Calculated properties

HSE06 predicts that the (11-20) surface of HfZrBiSb [P-3m1] (10.3 Å film) has a theoretical VBM–CBM gap of 0.00 eV.
HSE06 predicts that the (001) surface of Pd2Ge3 [Pnma] (6.3 Å film) has a theoretical VBM–CBM gap of 0.00 eV.
PBEsol gives monoclinic CrPd₃Pt [Cm, monoclinic] a theoretical VBM–CBM gap of 0.00 eV.
PBEsol+DMFT predicts that hexagonal MnGe (manganese monogermanide) [P6/mmm, hexagonal] has a theoretical VBM–CBM gap of 0.00 eV. In experiments on MnGe (P213), the band gap is 0 eV (a metal, no gap).
LDA gives the (110) surface of CaPb [P4/mmm] (10.1 Å film) a theoretical VBM–CBM gap of 0.00 eV.
r2SCAN+rVV10+SOC predicts that trigonal Ti₃MoAl₂(101̄0) [P3̄m1, trigonal] (11.6 Å film) has a theoretical VBM–CBM gap of 0.00 eV.
HSE12s predicts that tetragonal CaCu₄Zn₂(101) [I4/mmm, tetragonal] (3.9 Å film) has a theoretical VBM–CBM gap of 0.00 eV.
PBEsol gives orthorhombic Ta₁₁W(010) [Cmmm, orthorhombic] (20.8 Å film) a theoretical VBM–CBM gap of 0.00 eV.
r2SCAN+D3(BJ) gives a sheet of MoVTe4 [Cm] (2 layers) a theoretical VBM–CBM gap of 0.00 eV.
r2SCAN predicts that tetragonal Ti₂IrCo₂PtAl₂ [P4̄m2, tetragonal] has a theoretical VBM–CBM gap of 0.00 eV.
LDA gives trigonal MgScCu₂Ga₂ [P3̄m1, trigonal] a theoretical VBM–CBM gap of 0.00 eV.
HISS gives monoclinic Pb₆S₂SeTe₃(010) [C2/m, monoclinic] (13.2 Å film) a theoretical VBM–CBM gap of 1.66 eV.